Computed values

Q: What does r²SCAN+rVV10 give for HgSO4 [Pmn21]?
A: The net magnetic moment μ is 0.00 μB/atom.

Q: What does Boltzmann equation in the hybrid HSE06 give for TaSbO₅ [Cc, #9] (temperature: 300)?
A: The HSE06-BTE ⟨κ_l⟩ at 300 K is 13.79 W/mK, the κ_L along the lowest-κ_L direction (HSE06, 300 K) is 9.20 W/mK, the max/min LTC anisotropy at 300 K (DFT-HSE06 + BTE) is 1.94, the HSE06 mean relative line width of the phonon modes at 300 K from the Peierls-Boltzmann equation is 1.20 % and the off-diagonal share of the lattice thermal conductivity at 300 K in an HSE06 BTE calculation is 2.00 %.

Q: What does DFT (r2SCAN) give for Hf2CN [R-3m]?
A: The volume is 12.0 Å³/atom.

Task: estimate the DFT (r2SCAN) result for LaPo [Fm-3m].
Answer: second-largest principal plasma energy ħω_p as a fraction of the largest 1, solar-weighted absorptance of a planar surface 57 %, visible light transmittance of a film 10 nm thick 75 %, localized surface plasmon resonance quality factor −ε_1/ε_2 at 633 nm 0.00, reflectance R at λ = 633 nm 26 % and reflectance difference between polarizations at 633 nm 0 points

Task: estimate the r²SCAN+rVV10 result for La16As2O16Te3Se2 [Immm].
Answer: volumetric mass density 6.16 g/cc and atomisation energy per atom 6.68 eV/atom

Q: What does DFT (r2SCAN) give for Ba₂ErRuO₆ [Fm3̄m, #225]?
A: The E_form is -2.79 eV/atom.

Task: estimate the Boltzmann transport with scattering in proportion to the density of states (r²SCAN's bands fitted to HSE06's, with spin-orbit coupling) result for NaGeTe₂ [P2/c, #13] (temperature: 600, bands: hse06, doping: 21).
Answer: n-type Seebeck coefficient S (n = 10²¹ cm⁻³, T = 600 K, τ⁻¹ ∝ DOS) -3 uV/K and S (p-type, 10²¹ cm⁻³, 600 K, 1/τ ∝ DOS) -17 uV/K

Task: estimate the r²SCAN+rVV10 result for ZnB₂Se₄ [Pc, #7].
Answer: elastic shear modulus 47 GPa and modulus of elasticity 116 GPa

Task: estimate the PBE0 result for Lu2O3 [Immm].
Answer: net magnetic moment μ 0.00 μB/atom

Task: estimate the AMSET without the carriers' screening of phonons (r²SCAN's bands fitted to HSE06's, with spin-orbit coupling) result for CdAs₂ (cadmium diarsenide) [I4₁22, #98] (temperature: 300, bands: hse06, carriers: holes, doping: 19).
Answer: p-type Seebeck coefficient S (10¹⁹ cm⁻³, 300 K, AMSET) 286 uV/K, peak thermoelectric power factor (PF) for holes calculated with AMSET at 300 K 22.1 μW/(cm K²), AMSET best-axis power factor S²σ at optimal hole doping at 300 K 30.4 μW/(cm K²), p-type power factor anisotropy at 300 K (AMSET, best-axis peak over worst-axis value at the same doping) 1.7 and p-type zT_max at 300 K for an assumed κ_lat 0.36

Task: estimate the strained cells' levels (r²SCAN, without spin-orbit coupling) result for YScTe3Se [P-1] (temperature: 600, bands: hse06, carriers: electrons, doping: 19).
Answer: conduction-band deformation potential 7.7 eV

Task: estimate the hybrid DFT (HSE06) result for Ra2Pb [Pnma].
Answer: volumetric mass density 7.27 g/cc and decomposition energy ΔE_d (compound minus competing phases) -61 meV atom⁻¹

Q: What does hybrid DFT (HSE06) give for GeAs₂Te₄ [R3̄m, #166]?
A: The calculated minimum vertical gap between the valence and conduction bands is 0.68 eV.

Task: estimate the r²SCAN+rVV10 result for Ba₇O₆ [P3̄m1, #164].
Answer: E_form -2.59 eV/atom

Task: estimate the hybrid DFT (HSE06) result for Ca₂AgO₃ [P1̄, #2].
Answer: calculated energy gap 1.24 eV

Task: estimate the hybrid DFT (HSE06) result for Rb₂WO₃(SeO₃) [Pnma, #62].
Answer: volume 18.0 Å³/atom

Q: What does hybrid DFT (HSE06) give for Co₂AlRh₃S₈ [R3̄m, #166]?
A: The calculated minimum vertical gap between the valence and conduction bands is 1.59 eV.

Q: What does DFT (r2SCAN) give for Ra₂ThPt₂Au₄ [P3̄m1, #164]?
A: The net magnetic moment μ is 0.00 μB/atom.

Q: What does DFT (r2SCAN) give for MgZn₃Se₄ [I4̄2m, #121]?
A: The electron effective mass for density of states calculations is 0.15 m_0, the hole DOS mass is 2.37 m_0, the smallest vertical gap to the next band up among states near the conduction band edge is 1.19 eV, the minimum directional electron effective mass is 0.16 m_0, the largest principal value of the conduction-band effective mass tensor is 0.16 m_0 and the abs(E_c↑ − E_c↓) is 0.00 eV.

Task: estimate the DFT (r2SCAN) result for Zr₆S [F222, #22].
Answer: volume 21.7 Å³/atom

Q: What does r²SCAN+U give for Na₂MgMnF₆ (001) [P2₁/c, #14]?
A: The γ_surf is 0.60 J/m^2.

Q: What does r²SCAN+rVV10 give for MgBe₄Se₅ (101̄) [P2₁, #4]?
A: The γ_surf is 0.58 J/m^2.

Task: estimate the derived from AMSET without the carriers' screening of phonons (r²SCAN's bands fitted to HSE06's, with spin-orbit coupling), and from the phonons' Boltzmann equation (r²SCAN) result for Ag2CuTaTe4 [P-42m] (temperature: 600, bands: hse06, carriers: holes, doping: 19).
Answer: ZT_max (p-type, T = 600 K, κ_ph scaled from 300 K) 0.74

Q: What does r²SCAN, from the Fermi surface give for Co₂AlSi₂ [P3̄m1, #164]?
A: The mean plasma frequency is 4.50 eV.

Q: What does MPB, on r²SCAN with the gap of HSE06 give for HfZrON₂ [Ibca, #73]?
A: The minimum pitch between two waveguides at 532 nm is 545 nm.

Q: What does anisotropic Eliashberg theory in r²SCAN give for Ti4NbC3N2 [C2/m]?
A: The T_c (anisotropic Eliashberg, r2SCAN, any SOC correction included) is 4.2 K.

Q: What does r²SCAN with the coupling to phonons give for Pd₂GeAs [Pmn2₁, #31]?
A: The electronic specific heat coefficient γ calculated with r2SCAN is 5.88 mJ/(mol K²).

Q: What does HSEsol give for InAl3N4 [Pmn21]?
A: The calculated energy gap is 4.04 eV.

Q: What does DFT (r2SCAN) give for Sc₁₂Hf₄N₁₅ [Im3̄m, #229]?
A: The net magnetic moment μ is 0.00 μB/atom.

Measurements on BeTe (F-43m) find a cohesive energy of 661 kJ/mol (heats of formation). Measurements on BeTe (zincblende, F-43m) find a density of 5.09 g/cm³ (calculated (X-ray) density).
Q: What does DFT (r2SCAN) give for BeTe (beryllium telluride) [P6₃mc, #186]?
A: The volumetric mass density is 5.01 g/cc, the decomposition energy ΔE_d (compound minus competing phases) is -463 meV atom⁻¹ and the atomisation energy per atom is 3.50 eV/atom.

Experimentally, Ti2AlC (P63/mmc) has a bulk modulus of 144 GPa (polycrystal, ultrasonic speeds of sound).
Q: What does DFT (r2SCAN) give for Ti₂AlC [R3̄m, #166]?
A: The bulk modulus is 142 GPa.

Task: estimate the r²SCAN, for the best-conducting or the mean polarisation result for Ca13Zr2Ir2 [I4/mmm] (wavelength: 633, thickness: 10) (remark: above a zero of ε1 at 0.55 eV that is too damped to count).
Answer: lowest plasmon energy (best-conducting or mean polarization) 9.95 eV